{"formula": "SrGaSiH", "sg": "P3m1", "case": "+1% biaxial strain in the (0001) plane", "xc": "r2SCAN+D3(BJ)", "calculated minimum vertical band gap [eV]": 1.403}
{"formula": "cubic sodium sulfide", "xc": "PW91", "calculated minimum vertical band gap [eV]": 2.468}
{"formula": "CdPbSe2", "sg": "R-3m", "xc": "HSE06@PBE", "calculated minimum vertical band gap [eV]": 1.190}
{"formula": "AlBNP", "sg": "P3m1", "case": "+0.5% uniaxial strain along [11-20]", "xc": "HSE06@PBE", "calculated minimum vertical band gap [eV]": 2.135}
{"formula": "Mg3O4Zn", "sg": "Pm-3m", "case": "(001) in-plane biaxial strain of -2%", "xc": "PBEsol", "calculated minimum vertical band gap [eV]": 3.557}
{"formula": "cubic aluminum phosphide", "case": "2 GPa", "xc": "GW (G₀W₀@LDA)", "calculated minimum vertical band gap [eV]": 4.204, "measured": "AlP (zincblende, F-43m) at ambient pressure: smallest direct gap = 3.63 eV (at zone centre, extrapolated to 0 K)"}
{"formula": "half-Heusler LiZnAs", "sg": "F-43m", "case": "-1% biaxial strain in the (001) plane", "xc": "HSE06@PBE", "calculated minimum vertical band gap [eV]": 1.601, "measured": "unstrained LiZnAs (F-43m): band gap = 1.51 eV"}
{"formula": "InN2Sc", "sg": "P-4m2", "case": "uniaxially strained by -1.2% along [001]", "xc": "PBEsol", "calculated minimum vertical band gap [eV]": 1.957}
{"formula": "griceite (lithium fluoride)", "case": "10 GPa", "xc": "PBE0", "calculated minimum vertical band gap [eV]": 13.44, "measured": "LiF (Fm-3m) at ambient pressure: band gap = 13.7 eV (single crystal, direct)"}
{"formula": "Al2PSb", "sg": "P-4m2", "case": "under uniaxial strain of +1.5% in the [001] direction, other dimensions fixed", "xc": "HSE06", "calculated minimum vertical band gap [eV]": 1.232}
{"formula": "antiperovskite Ca3NSb", "xc": "PBE0@PBE", "calculated minimum vertical band gap [eV]": 1.976}
{"formula": "Li2MoO4", "sg": "Fd-3m", "xc": "HSE06@PBE", "calculated minimum vertical band gap [eV]": 5.824}
{"formula": "cubic boron arsenide", "sg": "F-43m", "case": "2.5 GPa", "xc": "GW (G₀W₀@PBE)", "calculated minimum vertical band gap [eV]": 4.130, "measured": "BAs (zinc blende, F-43m) at ambient pressure: smallest direct gap = 4.12 eV (300 K, spectroscopic ellipsometry)"}
{"formula": "BAlP2", "sg": "P3m1", "xc": "PBE0@PBE", "calculated minimum vertical band gap [eV]": 2.777}
{"formula": "rutile magnesium fluoride", "case": "6 GPa", "xc": "PBE", "calculated minimum vertical band gap [eV]": 6.938, "measured": "MgF2 (P42/mnm) at ambient pressure: band gap = 12.2 eV"}
{"formula": "KAgF4 (potassium tetrafluoroargentate(III))", "sg": "I4/mcm", "xc": "HSE06@PBE", "calculated minimum vertical band gap [eV]": 3.962}
{"formula": "zinc-blende BP", "sg": "F-43m", "case": "-2.4% biaxial strain in the (001) plane", "xc": "GW (G₀W₀@PBE)", "calculated minimum vertical band gap [eV]": 4.198, "measured": "BP (F-43m): smallest direct gap = 4.25 eV (film, photo- and electroreflectance)"}
{"formula": "cubic cadmium telluride", "xc": "HSE06@PBE", "calculated minimum vertical band gap [eV]": 1.436, "measured": "band gap = 1.45 eV (cubic)"}
{"formula": "wurtzite aluminum nitride", "sg": "P63mc", "xc": "WC", "calculated minimum vertical band gap [eV]": 4.192, "measured": "band gap = 6.28 eV (wurtzite, 300 K)"}
{"formula": "CuAu-ordered InGaP2", "sg": "P-4m2", "case": "+2% biaxial strain in the (001) plane", "xc": "HSE06@PBE", "calculated minimum vertical band gap [eV]": 1.613, "measured": "unstrained Ga0.5In0.5P (alloy, F-43m): band gap = 1.9 eV (298 K, direct, random alloy (disordered Ga/In))"}
{"formula": "zinc-blende InP", "sg": "F-43m", "case": "-2.4% uniaxial strain along [110]", "xc": "PBEsol", "calculated minimum vertical band gap [eV]": 0.471, "measured": "unstrained InP (F-43m): band gap = 1.35 eV (300 K)"}
{"formula": "fluorite cadmium fluoride", "sg": "Fm-3m", "xc": "HSE06@PBE", "calculated minimum vertical band gap [eV]": 5.652, "measured": "smallest direct gap = 8.4 eV"}
{"formula": "zinc-blende ZnS", "sg": "F-43m", "xc": "PBEsol", "calculated minimum vertical band gap [eV]": 2.087, "measured": "band gap = 3.68 eV (cubic, 298 K)"}
{"formula": "2H-SiC", "sg": "P63mc", "case": "-1.5% biaxial strain in the (10-10) plane", "xc": "HSE06@PBE", "calculated minimum vertical band gap [eV]": 5.002, "measured": "unstrained SiC (3C, F-43m): smallest direct gap = 6.0 eV (298 K)"}